Computed values

At the revPBE level, Y6InC2Pb [P4/mmm] (remark: doubtful: it includes the strain energy of another functional's geometry) shows a formation energy from the elements of -0.58 eV atom⁻¹.
According to PBE+D3(BJ), hexagonal WMoSe$_{4}$ (tungsten molybdenum selenide) [P$\bar{6}$m2, hexagonal] (+1% biaxial strain in the (0001) plane) has an a-axis length of 3.312 angstrom, a c lattice constant of 12.71 angstrom, a mass density of 8.192 g cm⁻³, an average nearest-neighbor distance of 2.538 angstrom, a shortest Mo–neighbor distance in the first coordination shell of 2.534 angstrom and a longest Mo bond length in the first coordination shell of 2.534 angstrom.
According to PBEsol, orthorhombic ZrTiO$_{4}$ (zirconium titanium oxide) [Cmmm, orthorhombic] has a direction-averaged hole mass m$_{h}$ (harmonic mean) of 1.995 mₑ.
At the SCAN level, rhombohedral LaScO$_{3}$ (lanthanum scandium oxide) [R$\bar{3}$c, rhombohedral] shows an atomic volume of 13.3 Å3/atom. Experiment gives LaScO3 (Pnma) a volume of 13.31 Å³/atom (diffraction).
At the Stillinger-Weber (force field) level, 8H-ZnS (-0.5% biaxial strain in the (10-10) plane) shows an E$_{strain}$ of 0.321 meV atom⁻¹ and an average in-plane stress (tensile positive) of -0.521 GPa.
At the revPBE level, tetragonal TaTiN$_{2}$ (tantalum titanium nitride) [P4/mmm, tetragonal] (+1.6% biaxial strain in the (001) plane) shows a wavenumber of the lowest-lying optical phonon at the Brillouin zone centre (negative if imaginary) of 142.1 cm-1.
At the HSE06@PBE level, SiC [P3m1] shows a calculated E$_{g}$ of 1.49 eV. Experiment gives SiC (3C) a band gap of 2.3 eV (indirect; same value listed for 0 K and room temperature).
At the PBEsol level, SrSnO3 [P3m1] (on the lattice of SrCeO3) (remark: doubtful) shows an electronic density of states near the Fermi level (within about 0.2 eV) of 0.026 states/eV per atom.
According to PBE, tetragonal PbBr$_{2}$ (lead bromide) [P4$_{2}$/mnm, tetragonal] (+1% biaxial strain in the (001) plane) has an ε$_{∞}$ (isotropic average) of 5.045 and a n$_{∞}$ (orientational average) of 2.246. In experiments on unstrained PbBr2 (Pnma), the refractive index is 2.53 (white light).
At the PBEsol level, tetragonal CsMnP (cesium manganese phosphide) [P4/nmm, tetragonal] (no spin) shows an electronic density of states near the Fermi level (within about 0.4 eV) of 1.286 states/eV per atom and an E − E$_{FM}$ (FM-initialized reference) of 167.8 meV per Mn atom.
According to PET-OMat-S (machine-learned potential), monoclinic NbTa$_{2}$AsO$_{10}$ [Pm, monoclinic] (remark: without LO-TO splitting) has a highest optical phonon frequency at Γ of 907 cm-1.
According to PBEsol, K2ScBO4 [F-43m] has an atomic volume of 15.0 Å3/atom.
According to Stillinger-Weber (force field), wurtzite ZnSe [P63mc] (+1% uniaxial strain along [0001]) has an atomic volume of 22.9 Å3/atom. In the lab, unstrained ZnSe (P63mc) shows a volume of 22.39 Å³/atom (diffraction).
According to PBE0@PBE, trigonal AgAlS$_{2}$ (silver aluminum sulfide) [P3m1, trigonal] has a calculated E$_{g}$^dir of 3.707 eV. In experiments on AgAlS2 (I-42d), the band gap is 3.13 eV (single crystal, room-temperature gap).
At the r²SCAN level, rhombohedral Nb-W compound NbW [R$\bar{3}$m, rhombohedral] shows an electronic density of states near the Fermi level (within about 0.2 eV) of 1.061 states/eV per atom and a mean Fermi velocity ⟨v$_{F}$⟩ of 5.118 10⁵ m/s.
At the PET-OMat-S (machine-learned potential) level, cubic Ni-Be compound NiBe$_{3}$ [Pm$\bar{3}$m, cubic] shows a bulk modulus of 166 GPa.